DFT results

CdZnTe2 (space group P3m1), -3% uniaxial strain along [11-20] | GGA-PBE | calculated VBM–CBM gap 0.5 eV
GaAlN2 (space group Cm, #8), -2% biaxial strain in the (010) plane | GGA-PBE | CBM effective mass 0.25 m_0
delta-TiCu, +1.2% uniaxial strain along [100] | r²SCAN | lowest ω_opt(Γ) (< 0 if imaginary) 203.2 cm^-1
AuAl (space group Pm-3m, #221) | AM05 | calculated VBM–CBM gap 0.0 eV [lab value: AuAl (phase not stated): band gap 0 eV (metallic, no gap)]
Ti2CuAl (space group Pmmm), +1.5% shear strain between [001] and [100] | SevenNet-l3i5 (machine-learned potential) | strain energy per atom 0.296 meV per atom | shear stress 0.418 GPa
CsCl-type MnRh | PET-OMat-S (machine-learned potential) | volume 14 A^3/atom [lab value: volume 14.20 Å³/atom (diffraction)]
Y2GeSiO7 (space group Cm, #8) | MACE-MPA-0 (machine-learned potential) | Hill shear modulus 50.30 GPa | VRH-averaged elastic modulus E 133.3 GPa
B6N5As (space group Cm, #8) | PBE+D3 | density of states N(E) averaged over approximately E_F ± 0.4 eV 0.114 states/eV per atom
rock-salt sodium iodide, -1% biaxial strain in the (111) plane | AM05 | hole effective mass (harmonic mean over directions) 0.784 m_0 | strain energy per atom 0.840 meV per atom | half-trace of the in-plane stress tensor (compression negative) -0.256 GPa
ZnCl2, sheet, -2% biaxial strain in its plane | revPBE+D3(BJ) | E_vac − E_CBM 2.9 eV
C14 TiZn2 | GGA-PBEsol | formation energy -0.2 eV atom⁻¹
NbMoN2 (space group Pmma, #51) | GGA-PBEsol | calculated VBM–CBM gap 0.0 eV
GeSn5N8 (space group F-43m, #216), -1.5% uniaxial strain along [001] | HSE06@PBE | calculated VBM–CBM gap 1.5 eV
Mg3Cu5 (space group C222, #21), -1% uniaxial strain along [001] | GGA-PBEsol | unit-cell edge length a 5.263 Å | lattice constant b 7.978 Å | cell parameter along the c axis 5.271 Å | density 5.862 g/cm³ | average nearest-neighbor distance ⟨d_NN⟩ 2.599 Å | minimum distance from Mg to its nearest neighbors 2.567 Å
PdNi3SiGe3 (space group Pm, #6) | SevenNet-0 (machine-learned potential) | volume 14 A^3/atom
titanium orthosilicate (space group Pmma, #51) | PW91 | calculated VBM–CBM gap 3.3 eV
copper dialuminide (space group Fm-3m, #225), on the lattice of AuAl2 | GGA-PBE | average nearest-neighbor distance ⟨d_NN⟩ 2.628 Å | ⟨d_NN⟩ (Cu site, 8-fold coordination) 2.628 Å
HfTi3O8 (space group C222) | r²SCAN | volume 12 A^3/atom
lanthanum fluoride (space group Pnma, #62), +1% uniaxial strain along [100], other dimensions held | GGA-PBE | average nearest-neighbor distance ⟨d_NN⟩ 2.469 Å | minimum distance from La to its nearest neighbors 2.464 Å | first-shell La bond distance (max.) 2.556 Å
magnesium oxide, +1.2% biaxial strain in the (001) plane | GW (G0W0@PBEsol) | calculated direct band gap 6.711 eV [lab value: unstrained MgO (Fm-3m): band gap 7.8 eV (direct)]
aluminum chloride (space group C2/m, #12), +2% biaxial strain in the (001) plane | HSE06 | calculated direct band gap 6.667 eV
ScBSb2 (space group Pmma, #51) | rev-vdW-DF2 | volume 22 A^3/atom
B2NP (space group Amm2, #38), at 2 GPa | GFN1-xTB (tight binding) (remark: doubtful) | hole effective mass (harmonic mean over directions) 0.550 m_0
ScAlN2 (space group P2/m, #10) | GGA-PBEsol | formation energy -1.6 eV atom⁻¹
LaOH (space group Fddd, #70), at 3 GPa | GGA-PBE | first-shell H bond distance (max.) 2.372 Å | volume change -3.339 %
Chevrel-phase NaMo6Se8, +1.2% biaxial strain in the (0001) plane | GGA-PBEsol | unit-cell edge length a 9.588 Å | cell parameter along the c axis 11.65 Å | density 6.607 g/cm³ | average nearest-neighbor distance ⟨d_NN⟩ 2.536 Å | minimum distance from Mo to its nearest neighbors 2.507 Å | first-shell Mo bond distance (max.) 2.733 Å [lab value: unstrained NaMo6Se8 (R-3): a = 9.572, c = 11.716 Å (300 K, diffraction)]
fluorite-type platinum dialuminide | GGA-PBEsol | density of states N(E) averaged over approximately E_F ± 0.2 eV 0.391 states/eV per atom | mean Fermi speed 9.964 10⁵ m/s
GeSi2 (space group P-3m1, #164), -2% biaxial strain in the (0001) plane | HSE06@PBE | calculated VBM–CBM gap 0.9 eV
Ag2CuSn3 (space group P63/mmc, #194) | r²SCAN | volume 22 A^3/atom
barium iron niobate (space group P4/mmm, #123), -1% biaxial strain in the (001) plane | GGA-PBEsol | volume 13 A^3/atom
SnGeSi12 (space group R3m, #160), +1.5% biaxial strain in the (0001) plane | r²SCAN | volume 22 A^3/atom
vanadium pentoxide (space group I4/mmm, #139) | GGA-PBEsol | unit-cell edge length a 4.932 Å | cell parameter along the c axis 8.748 Å | density 2.839 g/cm³ | average nearest-neighbor distance ⟨d_NN⟩ 1.776 Å [lab value: V2O5 (orthorhombic, Pmmn): density 3.352 g/cm³ (298 K)]